{"formula": "Ti3Ir2PdAl3", "sg": "P-62m, hexagonal", "xc": "GGA-PBEsol", "single-crystal elastic constant C33 [GPa]": 243.9, "single-crystal elastic constant C44 [GPa]": 96.29, "Hill-averaged Poisson ratio": 0.299, "polycrystalline longitudinal sound velocity [km/s]": 5.769, "isotropic aggregate VS [km/s]": 3.088, "Debye characteristic temperature from elastic data [K]": 415.9}
{"formula": "Ba2AuIn3", "sg": "Cm, monoclinic", "case": "at 8 GPa", "xc": "GGA-PBEsol", "density of states N(E) averaged over approximately EF ± 0.2 eV [states/eV per atom]": 0.641}
{"formula": "Ca3Sb2S4Te2", "sg": "R-3m", "case": "+1.5% biaxial strain in the (0001) plane, other dimensions held", "xc": "rVV10", "wavenumber of the lowest-lying optical phonon at the Brillouin zone centre (negative if imaginary) [1/cm]": 23.18}
{"formula": "TaPdZn2", "sg": "P4/mmm, tetragonal", "xc": "GGA-PBEsol", "wavenumber of the lowest-lying optical phonon at the Brillouin zone centre (negative if imaginary) [1/cm]": 108.2, "phonon-limited basal-plane resistivity at 300 K [micro-ohm cm]": 12.96, "phonon-limited electrical resistivity ρc at 300 K [micro-ohm cm]": 19.66, "electron-phonon coupling strength λ": 0.392, "electronic mean free path ℓ at 300 K [nm]": 9.375}
{"formula": "SrZrPd2", "sg": "P4/mmm, tetragonal", "case": "under biaxial strain of -1.5% in the (001) plane", "xc": "HSE", "volume [Å^3/atom]": 21.7}
{"formula": "Ca3MgSe4", "sg": "P-43m, cubic", "xc": "evGW0@r2SCAN", "calculated band-gap energy [eV]": 4.52}
{"formula": "Co6Zn3Si2Ge", "sg": "Cmmm", "xc": "r²SCAN", "a-axis lattice constant [Å]": 3.912, "lattice constant b [Å]": 11.76, "c-axis lattice parameter [Å]": 5.750, "ρ [g/cm^3]": 8.521, "average nearest-neighbour interatomic distance [Å]": 2.373, "shortest bond length from Co to its first coordination sphere [Å]": 2.320}
{"formula": "Pd8Te", "sg": "I4/mmm", "xc": "PET-OMat-S (machine-learned potential)", "Voigt–Reuss–Hill shear modulus [GPa]": 31.94, "Hill Young's modulus EH [GPa]": 89.60, "single-crystal elastic constant C11 [GPa]": 232.6, "single-crystal elastic constant C12 [GPa]": 98.93, "single-crystal elastic constant C13 [GPa]": 135.6, "single-crystal elastic constant C33 [GPa]": 180.1}
{"formula": "HfTiNbCu", "sg": "P4mm, tetragonal", "xc": "PBEsol+SOC", "density of states N(E) averaged over approximately EF ± 0.2 eV [states/eV per atom]": 1.123, "mean Fermi speed [10⁵ m/s]": 3.246}
{"formula": "Si7C", "sg": "P-4m2", "case": "-1.6% biaxial strain in the (110) plane", "xc": "r²SCAN", "a-axis lattice constant [Å]": 3.641, "c-axis lattice parameter [Å]": 10.26, "ρ [g/cm^3]": 2.547, "average nearest-neighbour interatomic distance [Å]": 2.202, "shortest bond length from Si to its first coordination sphere [Å]": 2.061, "maximum first-shell bond length around silicon [Å]": 2.292}
{"formula": "TiAgCl6", "sg": "P-1, triclinic", "xc": "GGA-PBEsol", "remark": "without LO-TO splitting", "highest phonon wavenumber at q = 0 (without LO–TO splitting) [1/cm]": 387}
{"formula": "SnHg2ZnS4", "sg": "I-42m, tetragonal", "xc": "PET-OMAD-S (machine-learned potential)", "remark": "doubtful: the cell is unstable against strain in DFT", "single-crystal elastic constant C11 [GPa]": 69.26, "single-crystal elastic constant C12 [GPa]": 60.13, "single-crystal elastic constant C13 [GPa]": 47.76, "single-crystal elastic constant C33 [GPa]": 51.46, "single-crystal elastic constant C44 [GPa]": -4.68}
{"formula": "CaAuZn2Ge", "sg": "I4mm, tetragonal", "xc": "vdW-DF-C09", "volume [Å^3/atom]": 18.9}
{"formula": "Cu3Au-type Pt3Cd", "case": "under biaxial strain of +0.8% in the (001) plane", "xc": "PET-MAD-S 1.6 (machine-learned potential)", "remark": "without LO-TO splitting", "highest phonon wavenumber at q = 0 (without LO–TO splitting) [1/cm]": 185}
{"formula": "SrAg2Ga2", "sg": "I4/mmm, tetragonal", "xc": "PET-MAD-S 1.6 (machine-learned potential)", "remark": "doubtful: it relaxed to a cell whose proportions differ from the given one's by over 8%", "single-crystal elastic constant C44 [GPa]": 29.59, "Hill-averaged Poisson ratio": 0.326, "polycrystalline longitudinal sound velocity [km/s]": 3.704, "isotropic aggregate VS [km/s]": 1.881, "Debye characteristic temperature from elastic data [K]": 225.4}
{"formula": "Cu2Ga2STe3", "sg": "C2", "case": "+1% biaxial strain in the (001) plane", "xc": "r²SCAN", "remark": "without LO-TO splitting", "highest phonon wavenumber at q = 0 (without LO–TO splitting) [1/cm]": 293}
{"formula": "ZnSnO3", "sg": "C2/m, monoclinic", "xc": "GGA-PBEsol", "volume [Å^3/atom]": 12.2}
{"formula": "Hf2Al", "sg": "I4/mcm, tetragonal", "case": "in the unit cell of Hf2Si", "xc": "HSE", "remark": "without LO-TO splitting", "highest phonon wavenumber at q = 0 (without LO–TO splitting) [1/cm]": 436}
{"formula": "Y2ScZn", "sg": "P4mm", "xc": "HSE", "calculated band-gap energy [eV]": 0.00}
{"formula": "Pd9InSb2", "sg": "P-3m1, trigonal", "case": "shear strain of +6.75% between the [0001] and [1-100] directions", "xc": "GGA-PBEsol", "wavenumber of the lowest-lying optical phonon at the Brillouin zone centre (negative if imaginary) [1/cm]": 25.76}
{"formula": "CdB2O4", "sg": "Cccm", "case": "+0.8% uniaxial strain along [100]", "xc": "PBEsol0+SOC", "calculated band-gap energy [eV]": 5.57}
{"formula": "Nb2AuC", "sg": "R-3m, rhombohedral", "xc": "GGA-PBEsol", "bulk modulus B0 [GPa]": 211}
{"formula": "quartz (SiO2)", "sg": "P3221, trigonal", "xc": "rigid-ion Morse (force field)", "volume [Å^3/atom]": 12.7, "experiment": "volume 13.03 Å³/atom (diffraction)"}
{"formula": "NbAu2Zn3", "sg": "P4/mmm, tetragonal", "xc": "AM05", "volume [Å^3/atom]": 15.4}